DFT results

1. PtAuTe2 (R3m), spin-orbit: if heavy: the bands' velocities (r2SCAN, with PBEsol's spin-orbit correction) r²SCAN intraband plasma frequency with spin-orbit coupling correction, if any 4.50 eV
2. Ge(TeO3)2 (P-3): HSE06+D3 cell volume per atom 14.9 Å³ per atom [experiment: Ge(TeO3)2 (P21/c): volume 14.81 Å³/atom (293 K, diffraction)]